Calculated properties

| crystal | symmetry | system | theory | remark | result | experiment |
|---|---|---|---|---|---|---|
| stannite Cu2HgSnTe4 | - | under biaxial strain of +3% in the (100) plane | hybrid DFT (HSE06) | - | theoretical minimum direct band gap 0.172 eV | - |
| tetragonal TiTa2Ge2 | P4/mbm | sheared by +6.75% between the [001] and [100] axes | PET-OMAD-S (machine-learned potential) | - | total energy per atom referenced to zero strain 26.32 meV per atom; shear stress 7.815 GPa | - |
| monoclinic C14H20AgF12N2O2 | P2/c | - | r2SCAN+D3(BJ) | - | atomic volume 10 Å3/atom | - |
| Co4CuIn | F-43m | spins tetrahedral | DFT (r2SCAN) | - | magnetic moment 0.0 Bohr magnetons per atom | - |
| tetragonal LaAgC | P4/nmm | - | DFT (r2SCAN) | - | DOS within ~0.2 eV of EF 0.438 states/eV per atom | - |
| rhombohedral N | R-3c | - | HSE06+D3 | doubtful: the pseudopotential, basis or grid may have caused an error | density ρ 1.106 g/cm3 | N2 (solid, Pa-3): density 1.026 g/cm³ (solid at low temperature) |
| orthorhombic BaMgF4 | Cmcm | +1% axial strain in the [010] direction | DFT (r2SCAN) | - | atomic volume 14 Å3/atom | unstrained BaMgF4 (Cmc21): volume 14.53 Å³/atom (250 K, diffraction) |
| tetragonal BaSrCu2S2F2 | P4mm | - | DFT (r2SCAN) | - | elastic stiffness coefficient c13 53.85 GPa; elastic stiffness coefficient c33 101.5 GPa; elastic stiffness coefficient c44 40.94 GPa; Poisson's ratio (Hill) 0.295; longitudinal wave velocity of the polycrystalline aggregate 4.705 km/s; speed of sound (shear waves, polycrystal) 2.538 km/s | - |
| tetragonal ScPb2TaO6 | P4/mbm | - | AM05 | doubtful | electron effective mass 0.43 m₀ | - |
| orthorhombic VFeCoNi | Pmmm | - | DFT-PBEsol | doubtful | DOS within ~0.2 eV of EF 0.564 states/eV per atom; average band velocity magnitude at EF 2.984 10⁵ m/s; spin polarization near the Fermi level -53.29 %; maximum local spin moment 1.725 Bohr magnetons; magnetocrystalline anisotropy energy (positive for an easy axis) -0.011 meV per atom; MAE per unit volume (positive for easy-axis anisotropy) -0.167 MJ/m³ | - |
| tetragonal Ni9ZnIn2 | P4/mmm | - | PET-OMat-S (machine-learned potential) | - | elastic stiffness coefficient c44 92.69 GPa; Poisson's ratio (Hill) 0.335; longitudinal wave velocity of the polycrystalline aggregate 5.138 km/s; speed of sound (shear waves, polycrystal) 2.561 km/s; Debye temperature (elastic) 369.0 K | - |
| rhombohedral CuPtAl12 | R-3 | - | DFT (r2SCAN) | - | DOS within ~0.4 eV of EF 0.353 states/eV per atom | - |
| La2CoO4 | Cmce | - | DFT-PBEsol | - | formation enthalpy -2.7 eV/atom | - |
| monoclinic Cd3SbBr3 | Pm | - | MACE-MPA-0 (machine-learned potential) | - | arithmetic mean of the Voigt and Reuss shear moduli 3.54 GPa; E_Hill 9.71 GPa; Poisson's ratio (Hill) 0.371; longitudinal wave velocity of the polycrystalline aggregate 2.030 km/s; speed of sound (shear waves, polycrystal) 0.918 km/s; Debye temperature (elastic) 90.52 K | - |
| orthorhombic tridymite (SiO2) | C2221 | +3.6% shear strain between [001] and [100] | DFT-PBEsol | - | electron effective mass 0.55 m₀ | SiO2 (amorphous): electron mass 0.5 m_e (film, tunnelling effective mass, thermally grown thin oxide, Fowler-Nordheim tunnelling) |
| rhombohedral In2Ga5As5Sb2 | R3m | under 4 GPa pressure | DFT (r2SCAN) | - | atomic volume 25 Å3/atom | - |
| hexagonal WTiCrC3 | P-6m2 | P-6m2 site ordering, fraction of unlike pairs = 0% | DFT (r2SCAN) | - | atomic volume 10 Å3/atom | - |
| monoclinic ZrTiSe4 | P2/m | under biaxial strain of -2% in the (001) plane | DFT (LDA) | - | atomic volume 21 Å3/atom | unstrained ZrTiSe4 (P2/m): volume 23.13 Å³/atom (diffraction) |
| rhombohedral MgZn6S7 | R3m | - | PET-OMAD-S (machine-learned potential) | - | formation enthalpy -0.9 eV/atom | - |
| stannite Cu2CdGeTe4 | - | under biaxial strain of +1.2% in the (001) plane | SOGGA | - | total energy per atom referenced to zero strain 1.331 meV per atom; mean biaxial stress (tension positive) 0.675 GPa | - |
| rhombohedral Ni2ZrSnO6 | R3 | spin-paired calculation | DFT-PBEsol | - | theoretical Eg 0.0 eV | - |
| monoclinic Ag6Ge2O7 | P21 | - | DFT (r2SCAN) | - | atomic volume 15 Å3/atom | volume 14.50 Å³/atom (diffraction) |
| orthorhombic HfSc2PdCu2Zn3 | Amm2 | under biaxial strain of -1.5% in the (001) plane | DFT-PBEsol | - | DOS within ~0.2 eV of EF 0.724 states/eV per atom; total energy per atom referenced to zero strain 3.526 meV per atom; mean biaxial stress (tension positive) -2.299 GPa | - |
| rhombohedral TaNb2WC4 | R3m | R3m site ordering, fraction of unlike pairs = 20% | DFT-PBEsol | - | atomic volume 11 Å3/atom | - |